Simulation summary

DFT (PBEsol) predicts that Mg4CdZnO6 [Pm] has a mean high-frequency relative permittivity of 3.105 and a long-wavelength index of refraction (isotropic average) of 1.762.
DFT (PBEsol) predicts that Al1 Mo7 [Cmmm, No. 65] has a calculated energy band gap of 0.00 eV.
r2SCAN+D3(BJ) gives Mo1 Re1 S5 Te1 W1 [Cm, No. 8] an enthalpy of formation of -0.71 eV/atom.
mBEEF predicts that ordered PdIn0.5Al0.5 [P4/mmm, No. 123] has a cell volume per atom of 15.6 Å³/atom.
DFT (PBEsol) predicts that As6 Mg4 Nb1 V1 [Cm, No. 8] (remark: doubtful: it relaxed to a cell whose proportions differ from the given one's by over 8%) has an enthalpy of formation of -0.26 eV/atom.
HSE06 hybrid DFT gives Ge2 Nb1 W2 Zr1 [P4mm, No. 99] (remark: doubtful: the cell is unstable against strain in DFT) a C11 of 210.8 GPa, a C12 of 273.0 GPa, a C13 of 124.5 GPa, a C33 of 388.3 GPa and a C44 of 86.10 GPa.
LAK gives Ni2 Y1 Zn1 [P6_3/mmc, No. 194] an average DOS within approximately ±0.2 eV of the Fermi level of 0.539 states/eV per atom.
rVV10 predicts that Se4 Sn1 Zr1 [C2/m, No. 12] (remark: without LO-TO splitting) has a highest phonon wavenumber at q = 0 (without LO–TO splitting) of 228 cm^-1.
DFT (PBEsol) predicts that Mg1 Rh1 Ru1 Si1 [F-43m, No. 216] has a lowest zone-center optical phonon frequency (negative if imaginary) of 207.2 cm^-1, an EPC constant λ of 0.132 and an electronic MFP λe (T = 300 K) of 31.50 nm.
r2SCAN+rVV10 predicts that cubic perovskite strontium ferrate(IV) [Pm-3m, No. 221] has an average DOS within approximately ±0.2 eV of the Fermi level of 0.175 states/eV per atom, a near-EF spin polarization of 4.81 % and a largest atomic spin magnetic moment of 3.226 μB. Measurements on it find an ordered moment of 2.7 μB (cubic perovskite, for Fe, spiral order, near-stoichiometric oxygen).
PET-MAD-S 1.6 (machine-learned potential) predicts that Al7 As3 P2 Sb2 [R3m, No. 160] (-1.5% biaxial strain in the (10-10) plane) has an energy relative to the unstrained structure of 4.569 meV per atom and a ⟨σ∥⟩ (tension positive) of -2.053 GPa.
HSE12+SOC gives Al2 Cl2 S1 Se1 [P-1, No. 2] a calculated minimum vertical band gap of 5.132 eV.
rVV10 predicts that H1 I2 K1 [C2/c, No. 15] has a calculated energy band gap of 3.29 eV.
WC gives Au1 Cu1 In2 Te4 [I-42m, No. 121] a lowest zone-center optical phonon frequency (negative if imaginary) of 30.45 cm^-1.
r2SCAN meta-GGA gives diamond-cubic Ge [Fd-3m] (at 2 GPa) a cell volume per atom of 22.2 Å³/atom. In experiments on Ge (Fd-3m) at ambient pressure, the volume is 22.63 Å³/atom (diffraction).
r2SCAN meta-GGA predicts that Ba2 S2 Se1 [C2/m, No. 12] has a cell volume per atom of 31.3 Å³/atom.
optB86b-vdW predicts that Ag1 Co4 Ta1 [F-43m, No. 216] has an enthalpy of formation of -0.03 eV/atom.
HSE06 hybrid DFT gives B3 Mo2 [Imm2, No. 44] a bulk modulus B0 of 327 GPa.
SCAN+rVV10 gives As1 Sn2 Te1 [R-3m, No. 166] an enthalpy of formation of -0.08 eV/atom.
r2SCAN meta-GGA gives Bi3 Ga4 In1 P2 [I-4m2, No. 119] an average DOS within approximately ±0.2 eV of the Fermi level of 0.048 states/eV per atom.
HSE06 hybrid DFT predicts that Ba2Sb2O5 [P21/c] has a bulk modulus B0 of 38 GPa.
PBEsol+SOC predicts that MnF2Cl2 [P2/c] (at 4.5 GPa) has a magnetic moment of 0.60 μB/atom.
HISS gives In3 Sc1 [Fm-3m, No. 225] a cell volume per atom of 24.4 Å³/atom. When In3 Sc1 (Pm-3m) is measured, the volume is 22.18 Å³/atom (diffraction).
r2SCAN meta-GGA predicts that AuSn [Fddd] has a crystallographic density Dx of 11.64 g cm⁻³, a mean NN distance of 2.821 Å, a unit cell dimension a of 7.211 Å, a b lattice parameter of 8.665 Å and a lattice parameter c of 11.53 Å. Experimentally, AuSn (NiAs type, P63/mmc) has a density of 11.6 g/cm³.
DFT (PBEsol) gives Cd3WN4 [I-42m] a lowest zone-center optical phonon frequency (negative if imaginary) of 85.45 cm^-1.
MACE-MPA-0 (machine-learned potential) predicts that Ag1 Cu1 S1 Se3 Sn1 Sr1 [P1, No. 1] has an enthalpy of formation of -0.71 eV/atom.
HSE06 hybrid DFT gives ordered Rb0.2K0.8F [C2/m, No. 12] an enthalpy of formation of -2.78 eV/atom.
DFT-LDA predicts that Hf2MoCu [Fm-3m] has an average DOS within approximately ±0.2 eV of the Fermi level of 0.709 states/eV per atom and a mean carrier speed at the Fermi energy of 4.113 10⁵ m/s.
AM05 gives La3 O1 Sn1 [Pm-3m, No. 221] a bulk modulus B0 of 76 GPa.
PBEsol+DMFT gives C3 Hf2 Mo2 N1 [Pmmm, No. 47] a max. long-lived d moment (PM state) of 0.096 μB, a largest instantaneous d-shell magnetic moment of 1.719 μB and a mass enhancement factor of 1.085.
DFT (PBEsol) gives Ba3 Hf2 O9 Ti1 [P-3m1, No. 164] a bulk modulus B0 of 172 GPa.
PBEsol+DMFT predicts that Ir1 Sn1 V1 [F-43m, No. 216] has a max. long-lived d moment (PM state) of 0.073 μB and a largest instantaneous d-shell magnetic moment of 1.891 μB.